Computed values

DFT (PBEsol) predicts that YGaCO [R$\bar{3}$m] (uniaxially strained by -4.5% along [1$\bar{1}$00]) has a volume of 13.1 Å³ per atom.

PET-OMat-S (machine-learned potential) predicts that Cs$_2$ThCl$_4$IBr [Cm] has a volume of 40.9 Å³ per atom.

HISS predicts that LaPtSiN [P4/nmm] has a volume of 16.4 Å³ per atom.

PET-OMat-S (machine-learned potential) predicts that BaBiO$_2$I [I4mm] has a volume of 25.6 Å³ per atom. In experiments on BaBiO2I (Cmcm), the volume is 24.69 Å³/atom (diffraction).

CHGNet 0.3.0 (machine-learned potential) predicts that CoPd$_3$ [P4/mmm] (biaxially strained by +2% in the (001) plane) has a volume of 14.4 Å³ per atom.

vdW-DF2 predicts that Ba$_2$ScO$_4$ [I4/mmm] has a volume of 17.7 Å³ per atom.

OFR2 gives TiZrB2 [Amm2] a volume of 12.0 Å³ per atom.

non-SCC DFTB (tight binding) predicts that alpha-quartz silica has a volume of 12.3 Å³ per atom. When SiO2 (P3221) is measured, the volume is 12.55 Å³/atom (diffraction).

PET-OMat-S (machine-learned potential) gives GaBP$_2$ [P$\bar{4}$m2] (uniaxially strained by -0.8% along [100]) a volume of 15.8 Å³ per atom.

rVV10 predicts that GeIBr2 [C2/m] (at 8 GPa) has a volume of 27.3 Å³ per atom.

SevenNet-l3i5 (machine-learned potential) gives MgInGaO$_4$ [R3m] (biaxially strained by -3% in the (0001) plane) a volume of 11.7 Å³ per atom.

DFT (PBEsol) gives LaAuAgGe$_2$ [I$\bar{4}$m2] a volume of 20.2 Å³ per atom.

DFT (PBEsol) predicts that AuAg$_3$In$_2$ [Amm2] has a volume of 18.3 Å³ per atom.

DFT (PBEsol) predicts that InAl$_3$N$_3$P [P3m1] has a volume of 13.8 Å³ per atom.

r²SCAN+SOC gives ZrPd5Ga [P4/mmm] a volume of 16.1 Å³ per atom.

OFR2 predicts that AgIr$_2$Cu [P4/mmm] has a volume of 14.2 Å³ per atom.